Calculated properties

crystal & symmetry & system & theory & result & experiment \\
\hline
SiGe & P3m1, No. 156 & under 6 GPa & hybrid DFT (HSE06) & change in volume -5.963 % & - \\
YAuS2 & P2/m & - & DFT-PBEsol & highest zone-centre vibration of the computed cell 338.6 cm⁻¹ & - \\
BeCdSi$_{2}$P$_{4}$ & I$\bar{4}$, No. 82 & keeping the BeZnSi$_{2}$P$_{4}$ lattice & DD-PBE0+SOC & calculated band gap 1.73 eV & - \\
Cs$_{2}$KZrOH$_{5}$ & I4mm, No. 107 & - & MACE-MPA-0 (machine-learned potential) & volume 21.1 Å³/atom & - \\
InSnAs & F$\bar{4}$3m, No. 216 & - & hybrid DFT (HSE06) & volume 28.8 Å³/atom & - \\
CsGaPH & P3m1 & - & AFQMC & cohesive energy 2.858 eV/atom & - \\
Rh3In & Pm-3m & - & WC & density of states within about 0.2 eV of the Fermi level 1.174 states/eV per atom; mean Fermi velocity 2.875 10⁵ m/s & - \\
Hf$_{2}$NSe & R3m, No. 160 & - & MACE-MPA-0 (machine-learned potential) & formation energy -1.39 eV/atom & - \\
Ti4WZn3 & P4/mmm & - & rMS-RPBEl & density of states within about 0.2 eV of the Fermi level 0.691 states/eV per atom & - \\
tungsten dioxide (WO$_{2}$) & Fm$\bar{3}$m, No. 225 & ε$_{biax}$ = +1% in the (001) plane & MS-B86bl & volume 10.0 Å³/atom & unstrained WO2 (P21/c): volume 11.09 Å³/atom (diffraction) \\
TiMoNiAl & F$\bar{4}$3m, No. 216 & - & hybrid DFT (HSE06) & formation energy -0.21 eV/atom & - \\
Si & P43212 & - & DFT-PBEsol & static dielectric constant 24.9 & Si (Fd-3m): static permittivity 11.8 (DC) \\